Simulation summary

| Formula | Symmetry | System | Functional | Remark | Result | lab value |
|---|---|---|---|---|---|---|
| NiGaO3 | P63/mmc | +0.5% biaxial strain in the (11-20) plane | DFT-LDA | - | magnetization M 0.20 μ_B/atom | - |
| BaSe<sub>3</sub> | Cmcm | - | GGA-PBEsol | - | average volume per atom 32.1 Å^3/atom | BaSe3 (P-421m): volume 28.15 Å³/atom (diffraction) |
| NaLiCdSiS<sub>2</sub>Se<sub>2</sub> | P1 | - | PET-MAD-S 1.6 (machine-learned potential) | without LO-TO splitting | maximum zone-center phonon frequency (no LO-TO splitting) 509 cm-1 | - |
| Mg<sub>2</sub>SeTe | R-3m | - | PET-MAD-S 1.6 (machine-learned potential) | without LO-TO splitting | maximum zone-center phonon frequency (no LO-TO splitting) 309 cm-1 | - |
| NiPtCu8 | P4/m | +0.8% biaxial strain in the (001) plane | r2SCAN meta-GGA | without LO-TO splitting | maximum zone-center phonon frequency (no LO-TO splitting) 250 cm-1 | - |
| orthorhombic InVO<sub>4</sub> | - | - | N12 | - | average volume per atom 13.6 Å^3/atom | volume 13.53 Å³/atom (diffraction) |
| TiS | P63/mmc | -2.4% biaxial strain in the (10-10) plane | vdW-DF3-opt1 | without LO-TO splitting | maximum zone-center phonon frequency (no LO-TO splitting) 379 cm-1 | - |
| CdSiP<sub>2</sub> chalcopyrite | - | +1% axial strain in the [100] direction | PET-OMAD-S (machine-learned potential) | - | energy relative to the unstrained structure 0.527 meV per atom; uniaxial stress (+ tensile, − compressive) 0.770 GPa | - |
| CaGeAs<sub>2</sub> | I-42d | - | GGA-PBEsol | - | minimum optical phonon frequency ω<sub>min</sub> at the Γ point (imaginary modes negative) 46.66 cm-1 | - |
| ZrGe2O6 | P-31m | - | GGA-PBEsol | without LO-TO splitting | maximum zone-center phonon frequency (no LO-TO splitting) 744 cm-1 | - |
| chalcopyrite ZnGeAs<sub>2</sub> | - | - | SevenNet-0 (machine-learned potential) | without LO-TO splitting | maximum zone-center phonon frequency (no LO-TO splitting) 227 cm-1 | highest zone-centre phonon 276 cm⁻¹ (room-temperature micro-Raman) |
| Ag<sub>2</sub>Ga<sub>2</sub>SSe<sub>3</sub> | R3m | - | BEEF-vdW | - | ΔE<sub>f</sub> -0.05 eV per atom | - |
| YErC4 | Cmmm | on the lattice of LaYC4 | PBEsol+SOC | - | DOS within ~0.2 eV of E<sub>F</sub> 1.351 states/eV per atom; maximum spin magnetic moment on a single atom 2.288 μB; maximum magnitude of the site-projected orbital moment 3.322 μB | - |
| SrLa<sub>2</sub>HfO<sub>6</sub> | R3 | - | GGA-PBEsol | without LO-TO splitting | maximum zone-center phonon frequency (no LO-TO splitting) 626 cm-1 | - |
| Ta<sub>2</sub>MoIr | Fm-3m | - | rVV10 | without LO-TO splitting | maximum zone-center phonon frequency (no LO-TO splitting) 224 cm-1 | - |
| Ta<sub>2</sub>VGe<sub>6</sub> | C222 | - | r2SCAN meta-GGA | - | room-temperature resistivity 62.4 μΩ·cm | - |
| FeCoNi<sub>2</sub> | P4/mmm | +1% (001) biaxial strain | MEAM (force field) | - | minimum optical phonon frequency ω<sub>min</sub> at the Γ point (imaginary modes negative) 193.2 cm-1 | - |
| SrLa<sub>2</sub>Hg<sub>3</sub> | P4/mmm | - | HSE06 hybrid DFT | - | incompressibility 43 GPa | - |
| NbSi | Cmcm | - | rMS-RPBEl | - | ΔE<sub>f</sub> -0.56 eV per atom | - |
| TiSn<sub>3</sub>S<sub>4</sub>Se<sub>4</sub> | P3m1 | - | DFT-LDA | doubtful: it includes the strain energy of another functional's geometry | ΔE<sub>f</sub> -0.63 eV per atom | - |
| KLiSO<sub>4</sub> | F-43m | - | HSE06 hybrid DFT | - | calculated minimum direct band gap 6.576 eV | - |
| ZnSe | R3m | -2% (0001) biaxial strain | GGA-PBEsol | - | minimum optical phonon frequency ω<sub>min</sub> at the Γ point (imaginary modes negative) 41.76 cm-1 | - |
| Mg3GeO | Pm-3m | - | r2SCAN meta-GGA | - | average volume per atom 14.8 Å^3/atom | - |
| MgAl<sub>2</sub>SnO<sub>6</sub> | R3 | +0.5% (0001) biaxial strain | PBE0-1/3 | - | calculated VBM–CBM gap 6.66 eV | - |